Experimentally, RbN3 (I4/mcm) has a highest zone-centre phonon of 2008 cm⁻¹ (infrared). DFT-LDA predicts that RbN3 (P4/mmm, #123) (remark: without LO-TO splitting) has a top zone-centre optical mode of 2175 1/cm. GGA-PBEsol predicts that In2GaP2As (I-4m2, #119) has an isotropic shear modulus μ (Hill approximation) of 34.24 GPa, a Young's modulus (Voigt–Reuss–Hill average) of 87.83 GPa, an elastic tensor component C11 of 120.0 GPa, an elastic tensor component C12 of 29.21 GPa and an elastic tensor component C13 of 52.14 GPa. As measured, BN (hexagonal (α-BN), P63/mmc) has a band gap of 6.0 eV (approximate). GW (G0W0@PBE) gives w-BN (P63mc) a theoretical bandgap of 6.72 eV. GGA-PBEsol gives CsSbF6 (R-3, #148) an elastic tensor component C33 of 26.91 GPa, an elastic tensor component C44 of 3.52 GPa, a Poisson's ratio (Voigt–Reuss–Hill average) of 0.260, a longitudinal acoustic velocity (polycrystalline average) of 2.191 km s⁻¹, a transverse elastic wave velocity in the polycrystal of 1.249 km s⁻¹ and a Debye temperature from elastic wave velocities of 156.8 K. DFT-LDA gives antifluorite Mg2Ge a volume of 20.7 Å³/atom. In experiments on RbI (Fm-3m), the highest zone-centre phonon is 76 cm⁻¹ (film, far-infrared transmission). GGA-PBEsol predicts that B1 RbI (at 1 GPa) (remark: without LO-TO splitting) has a top zone-centre optical mode of 88 1/cm. GGA-PBE gives In2ScN3 (P-3m1, #164) a volume of 12.5 Å³/atom. In the lab, unstrained PbS (Fm-3m) shows a volume of 25.98 Å³/atom (200 K, diffraction). PW91 predicts that galena (PbS) (under biaxial strain of +1.5% in the (111) plane) has a volume of 27.3 Å³/atom. GGA-PBEsol gives InAg2Sb (P-6m2) a bulk resistivity × MFP, basal plane of 11.21 10⁻¹⁶ Ω m² and a ρ0λ along c of 16.16 10⁻¹⁶ Ω m². MACE-MPA-0 (machine-learned potential) gives TiAg3 (P4/mmm, #123) a lowest ω_opt(Γ) (< 0 if imaginary) of 73.18 1/cm. GGA-PBEsol predicts that AgTi (I4_1/amd, #141) has a magnetic moment per atom of 0.68 μB per atom. GGA-PBEsol predicts that NiB (Cmcm, #63) (at 9 GPa) has a d_max from Ni to its first coordination shell of 2.127 Å and a ΔV/V of -2.944 %. In experiments on unstrained CsF (Fm-3m), the density is 4.64 g/cm³ (single crystal). r²SCAN gives rock-salt CsF (Fm-3m) (-3% biaxial strain in the (001) plane) a ρ of 4.852 g/cm³, an average nearest-neighbor distance of 2.917 Å, a shortest F nearest-neighbour distance of 2.917 Å, a d_max from F to its first coordination shell of 3.056 Å and a lattice strain perpendicular to the (001) planes of 1.613 %. SCAN predicts that ordered Ge0.25Si0.75 (P-4m2, #115) (under biaxial strain of -0.8% in the (001) plane) has a theoretical bandgap of 0.49 eV. PBEsol+D3(BJ) predicts that zinc-blende AlP (F-43m) (+2.4% biaxial strain in the (001) plane) has a volume of 20.5 Å³/atom. GGA-PBEsol predicts that tetragonal rutile SnO2 (under biaxial strain of -1% in the (001) plane) has a lattice strain perpendicular to the (001) planes of 0.746 %. As measured, LiI (Fm-3m) has a bulk modulus of 17.1 GPa (rocksalt, 293 K). PET-OMAD-S (machine-learned potential) gives NaCl-type LiI an incompressibility of 22 GPa. GGA-PBEsol gives AuCu3-type ScPd3 a mean density of states in a window of roughly ±0.2 eV centred on EF of 0.706 states/eV per atom, a Fermi velocity averaged over the Fermi surface of 3.619 10⁵ m/s, an isotropic shear modulus μ (Hill approximation) of 71.27 GPa, a Young's modulus (Voigt–Reuss–Hill average) of 187.4 GPa, an elastic tensor component C11 of 228.8 GPa and an elastic tensor component C12 of 138.7 GPa. GGA-PBEsol gives Mo2Al3 (I4/mmm, #139) a bulk resistivity × MFP, basal plane of 11.39 10⁻¹⁶ Ω m², a ρ0λ along c of 13.95 10⁻¹⁶ Ω m² and a Poisson's ratio (Voigt–Reuss–Hill average) of 0.315. As measured, GeO2 (rutile, P42/mnm) has a highest zone-centre phonon of 870 cm⁻¹ (B2g Raman). GGA-PBEsol gives β-cristobalite-type GeO2 (I-42d, #122) (remark: without LO-TO splitting) a top zone-centre optical mode of 895 1/cm. Experimentally, RuAl (Pm-3m) has a volume of 13.39 Å³/atom (diffraction). PET-OMAD-S (machine-learned potential) predicts that B2 RuAl (Pm-3m) has a volume of 13.2 Å³/atom. As measured, SnS2 (P-3m1) has a = 3.646, c = 5.893 Å (trigonal layered, single crystal, single-crystal XRD) and a density of 4.5 g/cm³ (hexagonal). PBE+D3(BJ) predicts that berndtite (SnS2) (P-3m1, #164) has an a of 3.669 Å, a c-axis length of 5.791 Å, a ρ of 4.497 g/cm³, an average nearest-neighbor distance of 2.583 Å, a shortest S nearest-neighbour distance of 2.583 Å and a d_max from S to its first coordination shell of 2.583 Å. Experiment gives CdTe (F-43m) a volume of 34.01 Å³/atom (diffraction). GGA-PBEsol gives hexagonal CdTe a volume of 34.2 Å³/atom. As measured, LiF (Fm-3m) at ambient pressure has a band gap of 13.7 eV (single crystal, direct). PBE+D3 gives LiF (at 3 GPa) a theoretical min. direct gap of 9.397 eV. rigid-ion Morse (force field) predicts that MgCaO2 (R-3m, #166) has a volume of 11.5 Å³/atom. GGA-PBEsol predicts that anti-NiAs-type NbN (under biaxial strain of -2.4% in the (0001) plane) has a bulk resistivity × MFP, basal plane of 26.75 10⁻¹⁶ Ω m², a ρ0λ along c of 18.71 10⁻¹⁶ Ω m², a strain energy per atom of 29.68 meV per atom and a ⟨σ∥⟩ (tension positive) of -19.69 GPa. DFT-LDA predicts that ordered SrMo0.5W0.5O4 (I-4, #82) has a volume of 13.9 Å³/atom. GGA-PBE gives HfSiC2 (P-4m2, #115) a volume of 13.2 Å³/atom. GGA-PBEsol predicts that HfN (Fm-3m, #225) (using the HfC cell parameters) (remark: doubtful) has an electron-phonon interaction constant lambda of 0.881. GGA-PBEsol predicts that D022 TiAl3 (under biaxial strain of +0.75% in the (001) plane) has a lattice strain perpendicular to the (001) planes of -0.303 %. PET-OMAD-S (machine-learned potential) gives CuAu-ordered GaAlN2 (P-4m2) an isotropic shear modulus μ (Hill approximation) of 106.7 GPa, a Young's modulus (Voigt–Reuss–Hill average) of 269.1 GPa, an elastic tensor component C11 of 362.6 GPa, an elastic tensor component C12 of 57.94 GPa, an elastic tensor component C13 of 146.0 GPa and an elastic tensor component C33 of 269.0 GPa. Experiment gives unstrained BP (F-43m) a volume of 11.77 Å³/atom (diffraction). PET-OMat-S (machine-learned potential) gives zinc-blende BP (F-43m) (+2.4% uniaxial strain along [111]) a volume of 12.0 Å³/atom.